Simulation summary

Calculations on Ni₃InC [Pm-3m, No. 221] with r2SCAN yield a density of states within about 0.2 eV of the Fermi energy of 0.420 states/eV per atom.
Calculations on Cu2CdGeS2Te2 [Fmm2] with HISS (remark: doubtful) yield a reciprocal of the direction-averaged inverse hole effective mass of 0.333 m_e.
Calculations on ZrGeO₄ [Cmmm, No. 65] (+1.5% biaxial strain parallel to (001)) with HSE06 yield a computed E_g (direct) of 3.013 eV.
With rVV10, we obtain for CaICl [C2/m, No. 12] an enthalpy of formation of -2.30 eV/atom.
Calculations on Heusler HfPd₂Sn (+1.6% equibiaxial strain in (001), other strain components zero) with BEEF-vdW yield a density of states within about 0.2 eV of the Fermi energy of 0.421 states/eV per atom, an average v_F of 5.124 10⁵ m/s, an energy relative to the unstrained structure of 7.558 meV/atom and an average in-plane stress (tensile positive) of 4.062 GPa.
Calculations on YInSTe [R3m, No. 160] with PBEsol yield a reciprocal of the direction-averaged inverse hole effective mass of 0.231 m_e, a G_VRH of 16.66 GPa, a modulus of elasticity (Hill average) of 42.93 GPa, an elastic tensor component C11 of 61.70 GPa and an elastic tensor component C12 of 22.51 GPa.
With OFR2, we obtain for Ti2NbPd [Cmmm] a density of states within about 0.4 eV of the Fermi energy of 0.980 states/eV per atom.
With r2SCAN, we obtain for Al₂BAs₃ [P3m1, No. 156] (-0.5% strain applied along the [0001] axis) an energy relative to the unstrained structure of 0.286 meV/atom and a uniaxial stress (tension positive) of -0.922 GPa.
With PBEsol, we obtain for LaHfAu₂Ga₂ [P-6m2, No. 187] a lowest zone-center optical phonon frequency (negative if imaginary) of 73.91 cm⁻¹, an ab-plane electron-phonon resistivity at 300 K of 40.74 μΩ cm, a c-axis electron-phonon resistivity at 300 K of 52.73 μΩ cm, an electron-phonon coupling strength λ of 0.489 and an electron mean free path λ (300 K) of 4.716 nm.
With PBEsol, we obtain for antifluorite Mg2Ge [Fm-3m] a G_VRH of 42.79 GPa, a modulus of elasticity (Hill average) of 101.3 GPa, an elastic tensor component C11 of 113.0 GPa, an elastic tensor component C12 of 23.70 GPa, an elastic tensor component C44 of 41.61 GPa and a ν_VRH of 0.184. In experiments on Mg2Ge (Fm-3m), the shear modulus is 46.9 GPa (single crystal, isotropic average of measured single-crystal elastic constants), the C11 is 117.9 GPa, the C12 is 23 GPa (sound velocities) and the C44 is 47 GPa (single crystal, 298 K, adiabatic).
Calculations on Pb₃SnS₄ [R-3m, No. 166] (+1.2% biaxial strain parallel to (0001)) with PBEsol yield an energy relative to the unstrained structure of 1.838 meV/atom and an average in-plane stress (tensile positive) of 0.967 GPa.
With PBEsol, we obtain for BeZnSeTe [R3m] a V/N of 22.3 Å³ per atom.
Calculations on NiAlGe [F-43m, No. 216] (P = 16 GPa) with PBEsol (remark: without LO-TO splitting) yield a highest optical phonon frequency at Γ of 350 cm⁻¹.
Calculations on RbLi₂InBr₄Cl₂ [P-1, No. 2] with r2SCAN+D3(BJ)-ATM yield a one-third of the trace of the high-frequency dielectric tensor of 2.779 and a directionally averaged long-wavelength refractive index of 1.667.
Calculations on CdSiPBi [I2₁2₁2₁, No. 24] (+2.4% strain applied along the [010] axis) with CAM-B3LYP yield an energy relative to the unstrained structure of 3.064 meV/atom and a uniaxial stress (tension positive) of 1.577 GPa.
With r2SCAN, we obtain for ZrRuRhZn [Pmmm, No. 47] a V/N of 15.2 Å³ per atom.